[GFN1-xTB (tight binding)] zinc-blende GaP (F-43m): hardness (Vickers, empirical estimate) = 5.935 GPa, polycrystalline longitudinal elastic wave velocity vl = 5.710 km s⁻¹, transverse acoustic velocity vT in polycrystalline form = 3.254 km s⁻¹, θD from the mean sound velocity = 381.3 K; vs experimental value: Knoop hardness 964 kgf/mm² (zincblende), longitudinal speed of sound 6.32 km/s (298 K), transverse speed of sound 3.75 km/s, Debye temperature 456 K (zincblende)
[PET-OMat-S (machine-learned potential)] ZB GaAs: hardness (Vickers, empirical estimate) = 5.789 GPa, polycrystalline longitudinal elastic wave velocity vl = 4.674 km s⁻¹, transverse acoustic velocity vT in polycrystalline form = 2.758 km s⁻¹, θD from the mean sound velocity = 316.2 K; vs experimental value: Vickers hardness 6.8 GPa (load 0.5 N, 295 K), longitudinal speed of sound 5.2 km/s (cubic), transverse speed of sound 3.35 km/s (300 K), Debye temperature 345 K (cubic, 300 K)
[DFT-PBEsol] In4SbP3 (No. 215): hardness (Vickers, empirical estimate) = 4.150 GPa, polycrystalline longitudinal elastic wave velocity vl = 4.330 km s⁻¹, transverse acoustic velocity vT in polycrystalline form = 2.323 km s⁻¹, θD from the mean sound velocity = 256.0 K
[DFT-PBE] Si-III (remark: doubtful): hardness (Vickers, empirical estimate) = 9.419 GPa, polycrystalline longitudinal elastic wave velocity vl = 8.122 km s⁻¹, transverse acoustic velocity vT in polycrystalline form = 4.965 km s⁻¹, θD from the mean sound velocity = 617.9 K; vs experimental value: Debye temperature 517 K (polycrystal, calorimetric, low-temperature heat capacity); Si (Fd-3m): microindentation hardness 1150 kgf/mm², longitudinal speed of sound 8.929 km/s (298 K, quasi-isotropic), transverse speed of sound 5.84 km/s
[PBE+D3(BJ)] Sn4C3Ge (No. 215): hardness (Vickers, empirical estimate) = 8.943 GPa, polycrystalline longitudinal elastic wave velocity vl = 5.176 km s⁻¹, transverse acoustic velocity vT in polycrystalline form = 3.070 km s⁻¹, θD from the mean sound velocity = 377.6 K
[DFT-PBE] In4Sb3P (P-43m): hardness (Vickers, empirical estimate) = 3.129 GPa, polycrystalline longitudinal elastic wave velocity vl = 3.608 km s⁻¹, transverse acoustic velocity vT in polycrystalline form = 1.985 km s⁻¹, θD from the mean sound velocity = 203.8 K
[PET-MAD-S 1.6 (machine-learned potential)] cubic GaN: hardness (Vickers, empirical estimate) = 16.64 GPa, polycrystalline longitudinal elastic wave velocity vl = 7.418 km s⁻¹, transverse acoustic velocity vT in polycrystalline form = 4.246 km s⁻¹, θD from the mean sound velocity = 624.6 K; vs experimental value: Knoop hardness 1830 kgf/mm² (zincblende); GaN (P63mc): longitudinal speed of sound 7.8 km/s (from the single-crystal elastic constants), transverse speed of sound 4.444 km/s (single crystal, average of measured single-crystal elastic constants), Debye temperature 600 K (298 K)
[PET-OMAD-S (machine-learned potential)] In4N3P (No. 215): hardness (Vickers, empirical estimate) = 5.893 GPa, polycrystalline longitudinal elastic wave velocity vl = 5.054 km s⁻¹, transverse acoustic velocity vT in polycrystalline form = 2.501 km s⁻¹, θD from the mean sound velocity = 320.6 K
[DFT-PBE] diamond-cubic Ge (No. 227): hardness (Vickers, empirical estimate) = 6.675 GPa, polycrystalline longitudinal elastic wave velocity vl = 4.863 km s⁻¹, transverse acoustic velocity vT in polycrystalline form = 2.964 km s⁻¹, θD from the mean sound velocity = 338.1 K; vs experimental value: Knoop hardness 780 kgf/mm², or 7.65 GPa (diamond, 300 K), longitudinal speed of sound 5.32 km/s, transverse speed of sound 3.2 km/s (cubic), Debye temperature 374 K (compiled low-temperature limit)
[PET-MAD-S 1.6 (machine-learned potential)] Si7C (No. 215): hardness (Vickers, empirical estimate) = 10.09 GPa, polycrystalline longitudinal elastic wave velocity vl = 8.816 km s⁻¹, transverse acoustic velocity vT in polycrystalline form = 5.159 km s⁻¹, θD from the mean sound velocity = 659.3 K
[PET-MAD-S 1.6+D3(BJ) (machine-learned potential)] Al4SbAs3 (No. 215): hardness (Vickers, empirical estimate) = 5.567 GPa, polycrystalline longitudinal elastic wave velocity vl = 5.369 km s⁻¹, transverse acoustic velocity vT in polycrystalline form = 3.071 km s⁻¹, θD from the mean sound velocity = 351.6 K
[PET-OMAD-S (machine-learned potential)] Ga4Sb3P (P-43m): hardness (Vickers, empirical estimate) = 4.531 GPa, polycrystalline longitudinal elastic wave velocity vl = 4.196 km s⁻¹, transverse acoustic velocity vT in polycrystalline form = 2.367 km s⁻¹, θD from the mean sound velocity = 264.0 K
[GFN1-xTB (tight binding)] zincblende BP (No. 216): hardness (Vickers, empirical estimate) = 20.38 GPa, polycrystalline longitudinal elastic wave velocity vl = 10.88 km s⁻¹, transverse acoustic velocity vT in polycrystalline form = 6.823 km s⁻¹, θD from the mean sound velocity = 977.9 K; vs experimental value: Knoop hardness 3200 kgf/mm² (100 g load), Debye temperature 950 K (calorimetric, T→0 limit from published cryogenic heat capacities)
[GFN1-xTB (tight binding)] zincblende AlP (No. 216): hardness (Vickers, empirical estimate) = 5.720 GPa, polycrystalline longitudinal elastic wave velocity vl = 7.330 km s⁻¹, transverse acoustic velocity vT in polycrystalline form = 4.113 km s⁻¹, θD from the mean sound velocity = 490.2 K; vs experimental value: Knoop hardness 500 kgf/mm² (zincblende, 300 K), Debye temperature 687 K (300 K)
[GFN1-xTB (tight binding)] Sn5Ge3 (No. 215): hardness (Vickers, empirical estimate) = 3.085 GPa, polycrystalline longitudinal elastic wave velocity vl = 3.988 km s⁻¹, transverse acoustic velocity vT in polycrystalline form = 1.895 km s⁻¹, θD from the mean sound velocity = 205.2 K
[PBE+rVV10L] cubic GaSb: hardness (Vickers, empirical estimate) = 4.242 GPa, polycrystalline longitudinal elastic wave velocity vl = 3.970 km s⁻¹, transverse acoustic velocity vT in polycrystalline form = 2.284 km s⁻¹, θD from the mean sound velocity = 244.3 K; vs experimental value: Knoop hardness 4.48 GPa (sphalerite, varies by 0.27 GPa with indenter orientation), longitudinal speed of sound 4.3 km/s, transverse speed of sound 2.52 km/s, Debye temperature 265 K
[DFT-PBE] Ga4SbAs3 (P-43m) (remark: doubtful): hardness (Vickers, empirical estimate) = 5.013 GPa, polycrystalline longitudinal elastic wave velocity vl = 4.458 km s⁻¹, transverse acoustic velocity vT in polycrystalline form = 2.552 km s⁻¹, θD from the mean sound velocity = 286.9 K
[PET-OMat-S (machine-learned potential)] zincblende InN: hardness (Vickers, empirical estimate) = 8.349 GPa, polycrystalline longitudinal elastic wave velocity vl = 5.398 km s⁻¹, transverse acoustic velocity vT in polycrystalline form = 2.885 km s⁻¹, θD from the mean sound velocity = 379.9 K; vs experimental value: InN (P63mc): Vickers hardness 11.2 GPa; InN (wurtzite, P63mc): Debye temperature 660 K (calorimetric, calorimetry)
[GFN1-xTB (tight binding)] zincblende SiGe: hardness (Vickers, empirical estimate) = 5.885 GPa, polycrystalline longitudinal elastic wave velocity vl = 5.958 km s⁻¹, transverse acoustic velocity vT in polycrystalline form = 3.284 km s⁻¹, θD from the mean sound velocity = 382.4 K
[DFT-r2SCAN] In4Sb3As (No. 215): hardness (Vickers, empirical estimate) = 3.424 GPa, polycrystalline longitudinal elastic wave velocity vl = 3.703 km s⁻¹, transverse acoustic velocity vT in polycrystalline form = 2.018 km s⁻¹, θD from the mean sound velocity = 207.8 K
[CHGNet 0.3.0+D3(BJ) (machine-learned potential)] B3 AlSb: hardness (Vickers, empirical estimate) = 0.255 GPa, polycrystalline longitudinal elastic wave velocity vl = 3.629 km s⁻¹, transverse acoustic velocity vT in polycrystalline form = 0.627 km s⁻¹, θD from the mean sound velocity = 69.66 K; vs experimental value: Knoop hardness 4 GPa, longitudinal speed of sound 4.85 km/s (298 K), transverse speed of sound 2.84 km/s, Debye temperature 295 K (sphalerite, 300 K)
[PET-MAD-S 1.6 (machine-learned potential)] Ga3InN4 (No. 215): hardness (Vickers, empirical estimate) = 13.92 GPa, polycrystalline longitudinal elastic wave velocity vl = 6.828 km s⁻¹, transverse acoustic velocity vT in polycrystalline form = 3.800 km s⁻¹, θD from the mean sound velocity = 545.0 K
[MS2] InSb-I: hardness (Vickers, empirical estimate) = 2.782 GPa, polycrystalline longitudinal elastic wave velocity vl = 3.445 km s⁻¹, transverse acoustic velocity vT in polycrystalline form = 1.804 km s⁻¹, θD from the mean sound velocity = 184.2 K; vs experimental value: Vickers hardness 220 kgf/mm² (sphalerite, square pyramid, H50), longitudinal speed of sound 3.59 km/s (293 K), transverse speed of sound 1.91 km/s (293 K), Debye temperature 200 K (zincblende, 0 K)
[GFN1-xTB (tight binding)] zincblende AlAs (No. 216): hardness (Vickers, empirical estimate) = 4.142 GPa, polycrystalline longitudinal elastic wave velocity vl = 5.148 km s⁻¹, transverse acoustic velocity vT in polycrystalline form = 2.652 km s⁻¹, θD from the mean sound velocity = 317.0 K; vs experimental value: Vickers hardness 5 GPa (zincblende), longitudinal speed of sound 5.7 km/s (approximate, derived from GaAs/AlAs superlattice line frequencies with elastic model, along growth axis, Raman folded acoustic phonons), Debye temperature 417 K (cubic, 300 K)
[PET-OMAD-S (machine-learned potential)] SnSi7 (P-43m): hardness (Vickers, empirical estimate) = 6.238 GPa, polycrystalline longitudinal elastic wave velocity vl = 6.660 km s⁻¹, transverse acoustic velocity vT in polycrystalline form = 3.689 km s⁻¹, θD from the mean sound velocity = 439.6 K
[DFT-PBEsol] In4SbAs3 (No. 215) (remark: doubtful): hardness (Vickers, empirical estimate) = 2.494 GPa, polycrystalline longitudinal elastic wave velocity vl = 3.619 km s⁻¹, transverse acoustic velocity vT in polycrystalline form = 1.716 km s⁻¹, θD from the mean sound velocity = 185.3 K
[DFT-r2SCAN] alpha-Sn (Fd-3m): hardness (Vickers, empirical estimate) = 3.821 GPa, polycrystalline longitudinal elastic wave velocity vl = 3.723 km s⁻¹, transverse acoustic velocity vT in polycrystalline form = 2.131 km s⁻¹, θD from the mean sound velocity = 214.7 K; vs experimental value: Debye temperature 210 K (gray, calorimetric, low-temperature limit); Sn (I41/amd): Knoop hardness 7.1 kgf/mm² (100 g load, mechanically polished), longitudinal speed of sound 3.32 km/s (298 K), transverse speed of sound 1600 m/s (298 K, approximate typical value)
[PET-MAD-S 1.6 (machine-learned potential)] Ge5C3 (No. 215): hardness (Vickers, empirical estimate) = 14.33 GPa, polycrystalline longitudinal elastic wave velocity vl = 6.647 km s⁻¹, transverse acoustic velocity vT in polycrystalline form = 4.054 km s⁻¹, θD from the mean sound velocity = 548.6 K
[GFN1-xTB (tight binding)] SiC7 (P-43m): hardness (Vickers, empirical estimate) = 42.67 GPa, polycrystalline longitudinal elastic wave velocity vl = 15.17 km s⁻¹, transverse acoustic velocity vT in polycrystalline form = 9.191 km s⁻¹, θD from the mean sound velocity = 1584 K
[DFT-PBE] spinel Sn3N4 (No. 227) (remark: doubtful): hardness (Vickers, empirical estimate) = 12.26 GPa, polycrystalline longitudinal elastic wave velocity vl = 5.983 km s⁻¹, transverse acoustic velocity vT in polycrystalline form = 3.423 km s⁻¹, θD from the mean sound velocity = 468.6 K; vs experimental value: Vickers hardness 11 GPa (load 1 N)
[Vashishta (force field)] cubic InP (No. 216): hardness (Vickers, empirical estimate) = 4.575 GPa, polycrystalline longitudinal elastic wave velocity vl = 4.850 km s⁻¹, transverse acoustic velocity vT in polycrystalline form = 2.515 km s⁻¹, θD from the mean sound velocity = 285.6 K; vs experimental value: Knoop hardness 535 kgf/mm² (sphalerite, H15 load), longitudinal speed of sound 5.13 km/s, transverse speed of sound 3.1 km/s, Debye temperature 425 K
[DFT (LDA)] luzonite-type In3GaAs4 (P-43m): hardness (Vickers, empirical estimate) = 4.547 GPa, polycrystalline longitudinal elastic wave velocity vl = 4.258 km s⁻¹, transverse acoustic velocity vT in polycrystalline form = 2.309 km s⁻¹, θD from the mean sound velocity = 258.2 K